Calculated properties

DFT (r2SCAN) gives TiNbAl2 [P4/mmm] an atomic volume of 16.3 Å^3/atom. DFT (r2SCAN) predicts that Al3Cr4Sc2C3 [C2/m, #12] (nonmagnetic calculation) has an atomic volume of 12.4 Å^3/atom. DFT (r2SCAN) predicts that Cd3AsI3 [Cm, #8] has an atomic volume of 38.1 Å^3/atom. DFT (r2SCAN) predicts that ReTh2CrN6 [Fm-3m, #225] has an atomic volume of 11.7 Å^3/atom. DFT (r2SCAN) predicts that CuLaTe [Pnma, #62] has an atomic volume of 27.7 Å^3/atom. r²SCAN+U gives CoZnLa2O6 [R-3, #148] an atomic volume of 11.6 Å^3/atom. DFT-PBE predicts that Fe3LiO5 [Cc, #9] has an atomic volume of 12.8 Å^3/atom. DFT (r2SCAN) predicts that BeBaSi2Te6 [P1, #1] has an atomic volume of 32.5 Å^3/atom. r²SCAN+U gives Na3Ni4B4O12 [R3, #146] an atomic volume of 11.6 Å^3/atom. DFT-PBE gives AuCs3Se2 [R-3c, #167] (nonmagnetic calculation) an atomic volume of 46.0 Å^3/atom. DFT (r2SCAN) gives HB3O5 [Pca21, #29] an atomic volume of 7.2 Å^3/atom. DFT (r2SCAN) predicts that Zr2Pt [Pnma] (no spin) has an atomic volume of 20.9 Å^3/atom. DFT-PBE predicts that OsLaBr [P-3m1, #164] has an atomic volume of 32.0 Å^3/atom. DFT-PBE gives PtCs2Te2 [Immm, #71] an atomic volume of 39.7 Å^3/atom. DFT (r2SCAN) gives YLiS2 [P212121, #19] an atomic volume of 20.5 Å^3/atom. r²SCAN+U predicts that cobalt metaborate [I-42d, #122] has an atomic volume of 7.7 Å^3/atom. DFT-PBE gives Rh3Ta7B8 [P6/mmm, #191] an atomic volume of 11.5 Å^3/atom. DFT (r2SCAN) gives LiMgN2 [P63/mmc] an atomic volume of 8.8 Å^3/atom. r²SCAN+rVV10 predicts that Ga2Li3I6 [P-31m, #162] has an atomic volume of 34.9 Å^3/atom. hybrid DFT (HSE06) gives CaSrSbH [Cmcm, #63] an atomic volume of 26.1 Å^3/atom. r²SCAN+rVV10 predicts that elpasolite ScNaCs2Br6 has an atomic volume of 33.1 Å^3/atom. hybrid DFT (HSE06) predicts that UPaCs2O6 [Fm-3m, #225] has an atomic volume of 16.9 Å^3/atom. r²SCAN+U gives Li4Fe5P6O24 [P1, #1] an atomic volume of 11.5 Å^3/atom. DFT (r2SCAN) predicts that ferrous chromite [I41/amd, #141] has an atomic volume of 10.4 Å^3/atom. When FeCr2O4 (Fd-3m) is measured, the volume is 10.50 Å³/atom (diffraction). r²SCAN+U predicts that BaSrNiPoO6 [I-4] has an atomic volume of 13.7 Å^3/atom. DFT (r2SCAN) predicts that BaCsF3 [Pnma, #62] has an atomic volume of 24.6 Å^3/atom. DFT-PBE gives Ga5CoLu [P4/mmm, #123] an atomic volume of 17.0 Å^3/atom. DFT-PBE predicts that Th2O9As2 [C2/m, #12] has an atomic volume of 18.2 Å^3/atom. r²SCAN+U predicts that spinel MnLi2Cl4 has an atomic volume of 20.7 Å^3/atom. r²SCAN+rVV10 predicts that RuTiSrKO6 [F-43m, #216] has an atomic volume of 11.8 Å^3/atom. DFT (r2SCAN) gives EuSc3O5 [Cmcm] an atomic volume of 12.2 Å^3/atom. DFT (r2SCAN) gives TaZrB8 [Amm2, #38] an atomic volume of 8.5 Å^3/atom.